compound & space group & system & theory & remark & result & observed \\
\hline
Hf3Se5Te & - & 2D form, -1.6% uniaxial strain along a shortest lattice vector & HSE06@PBE & - & electron affinity (EA) 4.5 eV & - \\
trigonal PtS2 & #164 & +3% uniaxial strain along [1-100] & GFN1-xTB (tight binding) & - & average volume per atom 17 A^3/atom & unstrained PtS2 (P-3m1): volume 18.26 Å³/atom (diffraction) \\
monoclinic Al3Co5O9F & #6 & - & r2SCAN meta-GGA & - & largest atomic spin magnetic moment 2.700 Bohr magnetons & - \\
SnGe3Se4 & Cm & - & rev-vdW-DF2 & - & average volume per atom 25 A^3/atom & - \\
NaMn2InS4 & I-42m & - & GGA-PBE & - & mass density 3.278 g/cm³; average nearest-neighbour interatomic distance 2.451 Å; lattice parameter a 5.831 Å; c-axis lattice parameter 11.20 Å; average S-site bond length (4 nearest neighbors) 2.499 Å & - \\
RbLaCuO3 & Imm2 & at 8 GPa & revTPSS & - & DOS within ~0.2 eV of EF 0.142 states/eV per atom & - \\
tetragonal ordered Sc0.5Al0.5N & #123 & - & GGA-PBE & - & shear modulus (VRH average) 166.2 GPa; VRH-averaged elastic modulus E 395.8 GPa; C11 462.1 GPa; C12 50.84 GPa; C13 130.7 GPa & - \\
cubic NbAgO3 & - & - & GW (G0W0 from PBE) & - & calculated band-gap energy 2.4 eV & NbAgO3 (phase not stated): band gap 2.9 eV \\
cubic AlLu4LiSe8 & #216 & - & PET-MAD-S 1.6 (machine-learned potential) & - & heat of formation -1.8 eV per atom & - \\
cubic BiNbCaNaO6 & #216 & - & revPBE & - & DOS within ~0.2 eV of EF 0.171 states/eV per atom & - \\
monoclinic ordered NiGe0.25Si0.75 & #6 & - & GGA-PBE & doubtful: it includes the strain energy of another functional's geometry & heat of formation -0.4 eV per atom & - \\
monoclinic Hf2SiN4 & #9 & - & GGA-PBE & - & hole eff. mass (directional harmonic avg.) 2.236 m₀ & - \\
hcp Cd & - & - & GGA-PBEsol & - & average volume per atom 21 A^3/atom & volume 21.59 Å³/atom (diffraction) \\
ScLuAl2O6 & Pmma & at 4 GPa & GGA-PBE & - & CBM effective mass 1.54 m₀ & - \\
monoclinic ordered PtGe0.125Si0.875 & #8 & +0.5% biaxial strain in the (010) plane & GGA-PBEsol & - & average volume per atom 15 A^3/atom & - \\
BaTiO3 & Pm-3m & on the lattice of PbTiO3 & GW (G0W0 from PBE) & - & calculated band-gap energy 3.2 eV & unstrained BaTiO3 (Pm-3m): band gap 3.41 eV (thermal gap from high-temperature equilibrium conductivity (above 600 C), conductivity minimum vs PO2) \\